First-principles data

Experiment gives unstrained MnB2 (P6/mmm) a volume of 7.92 Å³/atom (diffraction). According to PBE, MnB2 [P6/mmm] (-3.6% biaxial strain in the (11-20) plane) (remark: not the ground state) has an average volume per atom of 7 A^3/atom.
As measured, GaInO3 (P63/mmc) has a volume of 11.42 Å³/atom (diffraction). At the r2SCAN+rVV10 level, GaInO<sub>3</sub> [R-3, no. 148] shows an average volume per atom of 11 A^3/atom.
At the PBEsol level, Ga<sub>4</sub>InAlP<sub>4</sub>As<sub>2</sub> [Cm, no. 8] (ε<sub>biax</sub> = -2% in the (100) plane) shows a harmonic average of the effective mass of holes over crystal directions of 0.203 m_e, an energy difference ΔE with respect to the unstrained lattice of 9.743 meV/atom and a direction-averaged in-plane stress σ<sub>ip</sub> (positive for tension) of -3.689 GPa.
According to LDA, Zn<sub>3</sub>Cd<sub>2</sub>O<sub>5</sub> [R3m, no. 160] (remark: doubtful: it includes the strain energy of another functional's geometry) has a formation energy of -1.4 eV/atom.